Calculations on AlB₃N₄ [Pmm2, orthorhombic] with optB88-vdW yield a hole effective mass (harmonic mean over directions) of 1.177 m₀. With EAM (force field), we obtain for PtAgAu2 [P2/m] a compression modulus of 157 GPa. With DFT-PBE, we obtain for willemite-II Si₃N₄ (+3.38% [001]/[110] shear strain) a strain energy per atom of 7.304 meV per atom and a shear stress of 7.090 GPa. Calculations on Cu₃PSb [Pmm2, orthorhombic] with r2SCAN+D3(BJ) (remark: doubtful: it includes the strain energy of another functional's geometry) yield a heat of formation of 0.08 eV atom⁻¹. With GLLB-SC, we obtain for wurtzite BP [P6₃mc, hexagonal] a computed lowest direct bandgap of 3.326 eV. When BP (F-43m) is measured, the smallest direct gap is 4.25 eV (film, photo- and electroreflectance). Calculations on ordered Ge₀.₅Si₂.₅N₄ [I4̄, tetragonal] ((110)-plane biaxial strain: -1%) with GFN1-xTB (tight binding) yield a strain energy per atom of 2.643 meV per atom and a half-trace of the in-plane stress tensor (compression negative) of -4.006 GPa. Calculations on hexagonal SmH₃O₃ with DFT-PBE yield a density of 5.041 g/cm^3, a nearest-neighbor distance averaged over all atoms of 1.192 Å, a lattice parameter a of 6.449 Å, a lattice constant c of 3.684 Å and an avg. NN distance at the Sm site (15 neighbors) of 2.640 Å. As measured, SmH3O3 (P63/m) has a density of 5.25 g/cm³ and a = 6.35, c = 3.65 Å (hexagonal). Calculations on CaNb₂O₆ [P4₂/mnm, tetragonal] (-3.6% (001) biaxial strain, out-of-plane dimension fixed) with DFT-r2SCAN (remark: doubtful) yield a strain energy per atom of 45.49 meV per atom. With DFT-PBE, we obtain for WSiC₂ [P3m1, trigonal] (remark: doubtful: it includes the strain energy of another functional's geometry) a heat of formation of 0.21 eV atom⁻¹. Calculations on MoPt [P4/mmm, tetragonal] with DFT-PBEsol (remark: without LO-TO splitting) yield a highest Γ-point phonon frequency of 189 cm-1. Calculations on ordered Ga₀.₅Al₀.₅N [P3m1, trigonal] ((0001)-plane biaxial strain: -1%) with HSE06@PBE yield a computed band gap of 4.26 eV. Calculations on InTe [P6₃/mmc, hexagonal] (at 2 GPa) with PBE+D3(BJ) yield a modulus of rigidity (Hill average) of 16.53 GPa, an E_Hill of 42.94 GPa, a stiffness matrix element C11 of 59.72 GPa, a stiffness matrix element C12 of 24.77 GPa, a stiffness matrix element C13 of 21.58 GPa and a stiffness matrix element C33 of 65.20 GPa. With HSEsol, we obtain for a free-standing 2D crystal of ordered GaSe₀.₇₅S₀.₂₅ (ε_biax = -0.5% in plane) a computed lowest direct bandgap of 3.206 eV. With DFT-PBE, we obtain for Mg₂PBr [R3m, rhombohedral] (-3% (112̄0) biaxial strain, out-of-plane dimension fixed) a strain energy per atom of 8.916 meV per atom and a half-trace of the in-plane stress tensor (compression negative) of -1.794 GPa. Calculations on ordered InTe₀.₂₅Se₀.₅S₀.₂₅ [Cm, monoclinic] with DFT-PBE yield an electron effective mass of 0.50 m₀. Calculations on Cu₂CdSnO₄ [C2/m, monoclinic] ((001)-plane biaxial strain: -1.5%) with DFT-PBEsol yield a volume of 13.7 A^3/atom. Calculations on HfZr₂SnSe₈ [I4̄, tetragonal] with DFT-PBEsol yield a density of 6.529 g/cm^3, a nearest-neighbor distance averaged over all atoms of 2.621 Å, a lattice parameter a of 6.475 Å, a lattice constant c of 13.48 Å and a mean first-shell distance at the Se site of 2.690 Å. With HSE06@PBE, we obtain for cubic CsPbBr₃ a computed band gap of 2.38 eV. With mBJ, we obtain for Li₄GeCO₆ [C2, monoclinic] (at 16 GPa) a hole effective mass (harmonic mean over directions) of 1.862 m₀. Calculations on Nb₃N₅ [Cmcm, orthorhombic] (uniaxial strain ε = +2.4% along [100]) with CHGNet 0.3.0 (machine-learned potential) yield a volume of 13.4 A^3/atom. With PET-MAD-S 1.6+D3(BJ) (machine-learned potential), we obtain for Ga2AlN3 [P3m1] (-1.2% uniaxial strain along [11-20]) a volume of 10.9 A^3/atom. Calculations on ordered ZnSe₀.₈Te₀.₂ [I4̄m2, tetragonal] with DFT-r2SCAN yield a volume of 23.8 A^3/atom. Calculations on W2Ti2Si3Ge [Pmm2] (+1% biaxial strain in the (010) plane) with DFT-PBEsol yield a volume of 14.8 A^3/atom. With DFT-PBE, we obtain for ordered Sn₀.₁₂₅Si₀.₃₇₅Ge₀.₅ [P4̄3m, cubic] a volume of 23.9 A^3/atom. With DFT-r2SCAN, we obtain for Ba2ZrSnO6 [Fm-3m] (at 6 GPa) a volume of 14.0 A^3/atom. Calculations on CrMnB₄ [Pmmm, orthorhombic] (constrained to the NbMnB₄ lattice) with DFT-PBE yield a net magnetic moment μ of 0.28 μB per atom. With SevenNet-l3i5 (machine-learned potential), we obtain for Heusler MnFe₂Al [Fm3̄m, cubic] (remark: not the ground state) a volume of 11.5 A^3/atom. With PBE+U, we obtain for SrPbSn₂O₆ [Pmm2, orthorhombic] an electron effective mass of 0.23 m₀. With DFT-PBE, we obtain for Al₃P₂As [Imm2, orthorhombic] ((001)-plane biaxial strain: +1.6%) a strain energy per atom of 3.987 meV per atom and a half-trace of the in-plane stress tensor (compression negative) of 1.830 GPa. With SevenNet-0 (machine-learned potential), we obtain for NaLiO [F4̄3m, cubic] a heat of formation of -1.42 eV atom⁻¹. With PBE+U, we obtain for K2Co2P2O9 [P-1] a heat of formation of -2.25 eV atom⁻¹. With AM05, we obtain for TaVC₂ [P4/mmm, tetragonal] a computed band gap of 0.00 eV.